{"formula": "K3TeBr2", "sg": "P-62m", "xc": "PBE", "volume [Å³ per atom]": 40.7}
{"formula": "Ba2CuO2Cl2", "sg": "I4/mmm, No. 139", "xc": "r2SCAN", "volume [Å³ per atom]": 20.0}
{"formula": "SrGe2", "sg": "Pnma", "xc": "r2SCAN", "volume [Å³ per atom]": 27.1, "experiment": "SrGe2 (P-3m1): volume = 25.11 Å³/atom (diffraction)"}
{"formula": "BiAs3", "sg": "R-3m, No. 166", "xc": "r2SCAN+rVV10", "volume [Å³ per atom]": 26.2}
{"formula": "NaLa2PS2", "sg": "P63/mmc, No. 194", "xc": "r2SCAN", "volume [Å³ per atom]": 26.9}
{"formula": "Ni4GaAl2Si", "sg": "P4/mmm", "xc": "r2SCAN", "volume [Å³ per atom]": 11.5}
{"formula": "CsV2F6", "sg": "Imma, No. 74", "xc": "r2SCAN+U", "volume [Å³ per atom]": 16.1}
{"formula": "antimony telluroiodide", "sg": "C2/m, No. 12", "xc": "r2SCAN+D4", "volume [Å³ per atom]": 36.3, "experiment": "volume = 34.63 Å³/atom (diffraction)"}